{"formula": "SnBr2", "sg": "P4_2/mnm", "xc": "PBE", "theoretical bandgap energy [eV]": 1.5, "measured": "SnBr2 (Pnma): band gap 3.5 eV (single crystal, 300 K, optical absorption)"}
{"formula": "B4N3As", "sg": "Pmm2", "xc": "SCAN", "theoretical bandgap energy [eV]": 0.0}
{"formula": "NiPtRu2Ge4", "sg": "Pm", "case": "+1.6% biaxial strain in the (001) plane, other dimensions held", "xc": "r2SCAN+rVV10", "theoretical bandgap energy [eV]": 0.0}
{"formula": "Cs2Cu2TiSe4", "sg": "P42/mcm", "case": "-3% biaxial strain in the (001) plane", "xc": "LDA", "theoretical bandgap energy [eV]": 1.2}